DFT (LDA) predicts that CFN in No. 129 has an atomic volume of 15 A^3/atom. Stillinger-Weber (force field) gives Cd₄ZnS₅ in No. 160 (remark: without LO-TO splitting) an ω_max(Γ) of 441 cm⁻¹. DFT (r2SCAN) gives In₃AlNAs₃ in No. 160 a lattice constant a of 4.037 Å, a c-axis length of 40.33 Å, a calculated density of 5.340 g/cm^3 and a ⟨d_NN⟩ of 2.425 Å. PET-OMat-S (machine-learned potential) predicts that Sm₂MnIr₂ in No. 12 has a G_H of 28.31 GPa, an aggregate Young's modulus Y (VRH) of 77.84 GPa, a maximum zone-centre vibrational frequency of the computational cell of 243.3 cm⁻¹, a Poisson's ratio (Hill) of 0.375, a polycrystalline longitudinal sound velocity of 3.483 km s⁻¹ and a shear sound speed (polycrystalline) of 1.558 km s⁻¹. HSE06+D3(BJ) predicts that C₁₈H₁₂N₂Te₂ in No. 5 has a theoretical minimum direct band gap of 3.203 eV and a directionally averaged hole effective mass (harmonic mean) of 2.420 m₀. DFT-PBEsol gives Heusler ZrCo₂Al a total magnetic moment per atom of 0.2 Bohr magnetons per atom. Measurements on it find a saturation moment per atom of 0.1975 μB. SCAN predicts that W3Cr2 in P4/mmm (remark: doubtful: it includes the strain energy of another functional's geometry) has an enthalpy of formation of 0.0 eV atom⁻¹. DFT-PBEsol gives K2ScTlCl6 in R3 (R3 order with 20% unlike pairs) an enthalpy of formation of -1.9 eV atom⁻¹. DFT-PBEsol gives Nb₂MoAu₂ in No. 139 a wavenumber of the lowest-lying optical phonon at the Brillouin zone centre (negative if imaginary) of 101.2 cm⁻¹. HSE06+D3 gives C5BCl2MnO5 in Fdd2 (at 1 GPa) a lattice constant a of 6.573 Å, a b-axis lattice constant of 23.26 Å, a c-axis length of 11.79 Å, a calculated density of 2.039 g/cm^3, a ⟨d_NN⟩ of 1.323 Å and a smallest first-neighbour distance of oxygen of 1.140 Å. In experiments on C5BCl2MnO5 (Fdd2), a = 6.776, b = 23.778, c = 12.024 Å (173 K, diffraction, on the paper's own axes). HSE06+BSE gives SrPbMo₂O₈ in No. 82 (+1.6% uniaxial strain along [001], other dimensions held) an E_B of the lowest-lying direct exciton of 1.161 eV, a spectral position of the lowest-energy bright exciton of 3.704 eV and an index of refraction at 589 nm (excitons included) of 2.253. optPBE-vdW gives TiCr₂Co₉ in No. 123 (remark: doubtful: it includes the strain energy of another functional's geometry) an enthalpy of formation of -0.1 eV atom⁻¹.